First-principles data

At the SevenNet-0 (machine-learned potential) level, Ti2ZrCN2 in I4/mmm (-4.5% biaxial strain in the (110) plane, other dimensions held) shows a strain energy per atom of 109.3 meV/atom and an average in-plane stress (tensile positive) of -39.31 GPa. At the GGA-PBE level, NaBiZr2O6 in P4mm (remark: doubtful) shows a mh* (harmonic average over directions) of 1.899 m0. At the PBEsol+D3(BJ) level, a sheet of BiSb3Te6 shows an E_vac − E_CBM of 4.32 eV. At the GGA-PBEsol level, Zn3Au3GaSb in R3m shows a volume per atom of 17.8 Å³/atom. At the SCAN level, Ti3Mn3Sn2 in P-6m2 (+1% uniaxial strain along [0001]) (remark: doubtful) shows a calculated bandgap of 0.00 eV. According to RPBE, IrAgCu in P3m1 has a density of electronic states g(E) within roughly 0.2 eV on either side of the Fermi level of 0.731 states/eV per atom. According to GGA-PBE, Li2CuW2O8 in P-1 (+1.5% uniaxial strain along [100]) has a volume per atom of 11.4 Å³/atom. As measured, unstrained Li2CuW2O8 (P-1) has a volume of 10.64 Å³/atom (diffraction). According to SCAN, TiSiO4 in Cmmm has a calculated bandgap of 1.45 eV. At the GGA-PBEsol level, Fe7Ni in P-6m2 shows a mass per unit volume of 9.379 g cm⁻³, a mean distance to the closest neighbouring atom of 2.380 Å, a cell parameter a of 2.432 Å, a cell parameter along the c axis of 15.54 Å and an average of the 12 shortest interatomic distances from the Ni site of 2.445 Å. At the SevenNet-0 (machine-learned potential) level, Te2MoO9 in Cmmm shows a shear modulus (VRH average) of 90.40 GPa and a Young's modulus E in the Hill approximation of 221.3 GPa. According to GGA-PBEsol, GeSn6C in Pm has a volume per atom of 27.7 Å³/atom. According to r²SCAN, ZnSiN2 in R3m has a cell parameter a of 3.053 Å, a cell parameter along the c axis of 15.54 Å, a mass per unit volume of 4.824 g cm⁻³, a mean distance to the closest neighbouring atom of 1.773 Å, a min. Si–1NN distance of 1.644 Å and a maximum distance from Si to its first-shell neighbors of 1.644 Å. According to r²SCAN, B4N3P in Cm (+0.75% biaxial strain in the (001) plane) has an average electron effective mass of 0.43 m0. At the GGA-PBEsol level, Bi3Se4Br in C2/m (+0.8% uniaxial strain along [010]) shows a volume per atom of 28.1 Å³/atom. According to GGA-PBEsol, ZrTiN2 in R-3m (at 10 GPa) has a density of electronic states g(E) within roughly 0.2 eV on either side of the Fermi level of 0.383 states/eV per atom. At the r²SCAN level, CaSnO3 in Pm-3m (on the lattice of SrSnO3) shows a mean distance to the closest neighbouring atom of 2.202 Å and an average of the 12 shortest interatomic distances from the Ca site of 2.876 Å.